[r2SCAN0] Y2Ge2O7 (space group No. 96): formation enthalpy = -2.90 eV per atom
[r²SCAN] InTa3O9 (space group No. 11), (10-2) slab: VBM depth below vacuum = 7.30 eV
[r2SCAN+rVV10] K5Bi2Sb2 (space group No. 12): shear modulus = 10 GPa, tensile modulus = 24 GPa
[HSE06] Ba2Mg3H10 (space group No. 12): calculated VBM–CBM gap = 4.04 eV
[r2SCAN+rVV10] Rb3ZrS3 (space group No. 12): bulk elastic modulus = 23 GPa
[r²SCAN] Bi4O7 (space group No. 2): mean atomic volume = 15.7 Å^3/atom; vs measured: volume 15.47 Å³/atom (diffraction)
[r²SCAN] Nb5Sb4 (space group No. 87): calculated density = 8.18 g cm⁻³, energy above the convex hull of competing phases = -24 meV atom⁻¹, cohesive energy Ec = 5.07 eV per atom, density of states at the Fermi level = 0.46 per eV per atom; vs measured: density 8.17 g/cm³
[r2SCAN+rVV10] SrTe2 (space group No. 140): aa component of the lattice thermal conductivity tensor at room temperature (BTE with r2SCAN force constants) = 2.09 W m-1 K-1, lattice thermal conductivity along the b axis at room temperature (BTE, r2SCAN) = 2.09 W m-1 K-1, lattice thermal conductivity along the c axis at room temperature (BTE, r2SCAN) = 1.79 W m-1 K-1, Λ at κ_cum/κL = 0.5 (r2SCAN phonon BTE, 300 K) = 14.2 nm, r2SCAN-BTE orientationally averaged lattice thermal conductivity at room temperature in the isotopically pure limit = 2.01 W m-1 K-1, four-phonon contribution to the total scattering rate of heat-carrying phonons at room temperature (BTE, r2SCAN) = 8.0 %
[r2SCAN+rVV10] AgCuTiTe3 (space group No. 12): formation enthalpy = -0.43 eV per atom
[r2SCAN+U] LiMnP2O7 (space group P21): formation enthalpy = -2.44 eV per atom
[PBEsol] Ho5Tl2Sb2 (space group No. 64): bulk elastic modulus = 70 GPa
[r2SCAN+rVV10] AlICl2 (space group C2/m), (20-1) surface: surface energy γ = 0.12 J m⁻²
[r2SCAN+rVV10, harmonic] Tl2CdSiTe4 (space group No. 121), element: Tl: single-axis r.m.s. atomic displacement √⟨u²⟩ of Tl at T = 298 K (r2SCAN meta-GGA) = 0.207 Å
[AMSET without the carriers' screening of phonons (r2SCAN's bands fitted to HSE06's, with spin-orbit coupling)] ordered MgGe0.5Si0.5N2 (space group No. 31): AMSET-calculated electron mobility μe at 600 K = 70 cm² V⁻¹ s⁻¹, maximum n-type power factor at 600 K (AMSET) = 3.0 μW/(cm K²), Seebeck coefficient calculated with AMSET at 600 K and an electron concentration of 10¹⁹ cm⁻³ = -206 μV K⁻¹, peak n-type ZT at 600 K with an assumed lattice thermal conductivity = 0.16, electron drift mobility along the second-best axis at T = 600 K from AMSET = 61 cm² V⁻¹ s⁻¹, polar optical phonon scattering rate of electrons in the pure crystal at 600 K = 65.4 per ps
[r2SCAN+rVV10] SrBi2O6 (space group No. 162): bulk elastic modulus = 86 GPa
[r2SCAN+rVV10] Sc2CoAgSn2 (space group No. 156): calculated VBM–CBM gap = 0.00 eV
[r²SCAN] Cu2HgSnTeS3 (space group Cm): net spin moment = 0.00 μB/atom
[r²SCAN] Sc2RuAl3 (space group No. 194): calculated density = 4.38 g cm⁻³, energy above the convex hull of competing phases = -57 meV atom⁻¹, cohesive energy Ec = 4.89 eV per atom, density of states at the Fermi level = 0.64 per eV per atom
[Meep, on r2SCAN+rVV10 with the gap of HSE06] Te4O9 (space group No. 148): metalens zone efficiency at 532 nm = 39.9 %
[r²SCAN] Ba3MgSi8 (space group R32), (10-10) surface: surface energy γ = 0.60 J m⁻²
[r2SCAN+rVV10] Ca3SbBO3 (space group P63/mmc): calculated density = 3.47 g cm⁻³, energy above the convex hull of competing phases = -37 meV atom⁻¹, cohesive energy Ec = 5.67 eV per atom
[HSE06] Ca2LaTaO6 (space group No. 7): net spin moment = 0.00 μB/atom
[PBEsol] Zn3Ta2O8 (space group C2/c): mean atomic volume = 12.2 Å^3/atom; vs measured: volume 12.26 Å³/atom (diffraction)
[r2SCAN+U with the gap of HSE06, with independent particles] pseudobrookite-type CoTi2O5: thin-film extinction coefficient (k) at λ = 193 nm = 1.14, real part of the film's complex refractive index at 193 nm = 2.32
[r2SCAN+DMFT at 600 K with a fixed double counting, paramagnetic, with an assumed rate for phonons] MoMn3B4 (space group No. 6): DMFT-calculated specific electrical resistance at 600 K = 105 uOhm cm, DMFT Seebeck coefficient at 600 K = 4.9 μV K⁻¹
[r2SCAN with independent particles and r2SCANh's gap] Li2Ta4O11 (space group No. 167), gap: own, wavelength: 589, thickness: 500: polarization-dependent absorption edge shift = 0.00 eV, α at λ = 589 nm = 0.00 per μm, photovoltaic efficiency limit for an absorber thickness of 500 nm = 0.0 %, high-frequency dielectric constant ε∞ in the independent-particle approximation = 4.39, νd = 27.2
[Boltzmann equation in r2SCAN+U] Cu3ZnV4O14 (space group P1): proportion of κ_lat due to intermode phonon tunnelling at room temperature (Boltzmann transport, r²SCAN+U) = 38.79 %, r2SCAN+U BTE mode-averaged phonon linewidth normalized by frequency at room temperature = 4.89 %
[r2SCAN+rVV10] Sr4TiN4 (space group No. 2): calculated density = 4.61 g cm⁻³, energy above the convex hull of competing phases = -9 meV atom⁻¹, cohesive energy Ec = 4.75 eV per atom
[linear response in r2SCAN] Y6N5F (space group No. 12): electron-phonon mass enhancement parameter λ at the r2SCAN level = 0.32
[r2SCAN, for the best-conducting or the mean polarisation] Sr2Ga3Sn (space group No. 191) (remark: above a zero of ε1 at 0.99 eV that is too damped to count): ħω_p of the lowest plasmon (most conductive polarisation or polarisation average) = 12.10 eV
[r2SCAN's bands fitted to HSE06's (with spin-orbit coupling)] Al2BiP (space group No. 122): E_CBM − E_VBM of the bands used (HSE06+SOC) = 1.12 eV
[HSE06] In2TeSe2 (space group I41md): calculated minimum direct band gap = 2.20 eV